Simulation summary

OFR2 run on SnSi3C (space group Imm2) finished: density of electronic states g(E) within roughly 0.2 eV on either side of the Fermi level = 0.083 states/eV per atom
DFT (PBEsol) run on orthorhombic CsYHgSe3 (space group Cmcm) finished: volume = 30.4 Å³ per atom; vs observed: volume = 30.65 Å³/atom (153 K, diffraction)
r2SCAN+SOC run on tetragonal ordered Ti2Ge0.5Si0.5(101) (space group P4/mcc), 7.7 Å film (remark: doubtful: it includes the strain energy of another functional's geometry) finished: E_surf = 2.11 J/m^2
PET-MAD-S 1.6 (machine-learned potential) run on SnSiTe3 (space group P-1), Sb substituting for Te (site 2 of 3), 1 in 18 finished: substitution energy E_sub = 1.26 eV
rVV10 run on MgSn4ZnO6 (space group Cm) finished: conduction-band effective mass = 0.59 mₑ
DFT (PBEsol) run on monoclinic Nb5GaSn2(001) (space group C2/c), 11.5 Å film finished: work function Φ = 4.14 eV
r2SCAN+rVV10 run on alpha-V2O5 (space group Pmmn) (remark: doubtful: it relaxed to a cell whose proportions differ from the given one's by over 8%) finished: volume = 12.3 Å³ per atom; vs observed: volume = 12.80 Å³/atom (292 K, diffraction)
CAM-B3LYP run on orthorhombic SrCaHf2O6 (space group Imm2), point defect Zr_{Hf}, 1 in 6 finished: calculated width of the largest electronic gap close to E_F = 8.846 eV, calculated occupied-unoccupied gap = 8.846 eV
HSE06 hybrid DFT run on trigonal Pb3SSeTe (space group P3m1), point defect Bi_{Se} (site 2 of 2), 1 in 6 (remark: doubtful: it includes the strain energy of another functional's geometry) finished: substitution energy E_sub = 2.31 eV
PBEsol+DMFT run on orthorhombic Fe5Al6 (space group Immm) finished: largest screened d-shell local moment in the paramagnetic phase = 1.613 Bohr magnetons, largest instantaneous d-shell magnetic moment = 2.123 Bohr magnetons, ratio of the quasiparticle effective mass to the band mass = 2.614
DFT (PBEsol) run on orthorhombic TaCr5 (space group Cmmm) finished: formation energy = 0.06 eV per atom
r2SCAN meta-GGA run on hexagonal Ta2MoN3(10-11) (space group P-62m), 9.7 Å film finished: work function Φ = 3.99 eV
r2SCAN meta-GGA run on tetragonal Zr2AgAl (space group I4/mmm) finished: density of electronic states g(E) within roughly 0.2 eV on either side of the Fermi level = 0.821 states/eV per atom, average band velocity magnitude at E_F = 4.002 10⁵ m/s
DFT (PBEsol) run on monoclinic RbAuSeS2 (space group C2/c) finished: lowest zone-center optical phonon frequency (negative if imaginary) = 22.58 cm^-1
HSE06 hybrid DFT run on orthorhombic Ag2GeS2Te (space group Imm2) finished: volume = 25.6 Å³ per atom
r2SCAN meta-GGA run on TiPd2Sn, (110)-cut slab, about 9 Å thick, with Pt for the outermost Pd finished: work function Φ = 4.43 eV
GAM run on KInH (space group R-3m), Ba substituting for K, 1 in 8 (remark: doubtful) finished: substitution energy E_sub = -0.01 eV
r2SCAN meta-GGA run on ZrVSnSe6 (space group Cm) finished: magnetic moment = 0.12 μ_B/atom
r2SCAN meta-GGA run on ordered Cs0.5Rb1.5KBi (space group P3m1), neutral K-on-Rb antisite defect (next to 4 Bi, 1 Cs, 3 K and 3 Rb), 32-atom simulation cell, with respect to the elemental phases finished: formation energy = 0.00 eV
r2SCAN+rVV10 run on stannite Cu2ZnSiTe4 (space group I-42m), Ni substituting for Zn, 1 in 4 finished: substitution energy E_sub = 0.97 eV
BEEF-vdW run on ε-Fe5Al8, point defect Tl_{Al} (12-fold site), 1 in 16 finished: density of electronic states g(E) within roughly 0.4 eV on either side of the Fermi level = 0.521 states/eV per atom, electron spin polarization in an energy window around E_F = -52.43 %, net spin magnetisation per cell = 15.6 Bohr magnetons, maximum site-projected spin moment = 1.907 Bohr magnetons
SG4 run on orthorhombic Y4CoCu3 (space group Pmm2), point defect Pd_{Cu} (site 3 of 3), 1 in 12 (remark: doubtful: it includes the strain energy of another functional's geometry) finished: substitution energy E_sub = -1.30 eV
r2SCAN+SOC run on monoclinic Ge5Si7 (space group P2), point defect Li_{i}^0, 48-atom cell, Ge-rich (remark: doubtful: it includes the strain energy of another functional's geometry) finished: formation energy = 0.30 eV
DFT (PBEsol) run on B2 VRu (space group Pm-3m), In substituting for V, 25% In finished: density of electronic states g(E) within roughly 0.4 eV on either side of the Fermi level = 1.148 states/eV per atom, electron spin polarization in an energy window around E_F = 10.92 %, net spin magnetisation per cell = 0.508 Bohr magnetons, maximum site-projected spin moment = 0.190 Bohr magnetons